Ge3Si [P3m1] / PET-OMAD-S (machine-learned potential) / average lattice thermal conductivity at room temperature: 26.45 W/mK / phonon thermal conductivity perpendicular to the c-axis at room temperature: 29.49 W/mK / lattice contribution to the c-axis thermal conductivity at room temperature: 20.36 W/mK / isotropic average of the lattice thermal conductivity tensor at room temperature in the absence of isotopic disorder: 28.77 W/mK
half-Heusler AsLiZn [F-43m] / DFT (PBEsol) / average lattice thermal conductivity at room temperature: 6.780 W/mK / isotropic average of the lattice thermal conductivity tensor at room temperature in the absence of isotopic disorder: 6.949 W/mK
4H-S2Sn / rev-vdW-DF2 / average lattice thermal conductivity at room temperature: 8.929 W/mK / phonon thermal conductivity perpendicular to the c-axis at room temperature: 12.45 W/mK / lattice contribution to the c-axis thermal conductivity at room temperature: 1.889 W/mK / isotropic average of the lattice thermal conductivity tensor at room temperature in the absence of isotopic disorder: 9.105 W/mK; vs experiment: S2Sn (P-3m1): thermal conductivity 3.45 W/(m K) (nanostructure, 16 nm, in the basal plane, 295 K, microfabricated thermoelectric measurement platform)
Mg2ZnTe3 [Cmc21] / DFT (PBEsol) / average lattice thermal conductivity at room temperature: 6.488 W/mK / isotropic average of the lattice thermal conductivity tensor at room temperature in the absence of isotopic disorder: 6.651 W/mK
wurtzite BeO, -2.25% uniaxial strain along [0001] / PET-OMAD-S (machine-learned potential) / average lattice thermal conductivity at room temperature: 344.9 W/mK / phonon thermal conductivity perpendicular to the c-axis at room temperature: 341.3 W/mK / lattice contribution to the c-axis thermal conductivity at room temperature: 352.1 W/mK / isotropic average of the lattice thermal conductivity tensor at room temperature in the absence of isotopic disorder: 351.2 W/mK; vs experiment: unstrained BeO (P63mc): thermal conductivity 2.1 W/(cm K) (ceramic, 98% BeO); unstrained BeO (bromellite, P63mc): thermal conductivity 370 W/(m K) (in the basal plane); unstrained BeO (wurtzite, P63mc): thermal conductivity 250 W/(m K) (ceramic)
Ta2O5 (tantalum oxide) [Pmmn], +0.8% biaxial strain in the (100) plane / DFT (PBEsol) / average lattice thermal conductivity at room temperature: 12.84 W/mK / isotropic average of the lattice thermal conductivity tensor at room temperature in the absence of isotopic disorder: 12.84 W/mK; vs experiment: Ta2O5 (phase not stated): thermal conductivity 0.2 W/(m K) (thin film coating, photothermal displacement)
MgZnS2 [P3m1], at 2 GPa / PET-OMat-S (machine-learned potential) / average lattice thermal conductivity at room temperature: 14.99 W/mK / phonon thermal conductivity perpendicular to the c-axis at room temperature: 15.98 W/mK / lattice contribution to the c-axis thermal conductivity at room temperature: 13.01 W/mK / isotropic average of the lattice thermal conductivity tensor at room temperature in the absence of isotopic disorder: 15.62 W/mK
CsKNa2Te2 (cesium potassium sodium telluride) [P4mm] / DFT (r2SCAN) / average lattice thermal conductivity at room temperature: 0.659 W/mK / phonon thermal conductivity perpendicular to the c-axis at room temperature: 0.796 W/mK / lattice contribution to the c-axis thermal conductivity at room temperature: 0.386 W/mK / isotropic average of the lattice thermal conductivity tensor at room temperature in the absence of isotopic disorder: 0.660 W/mK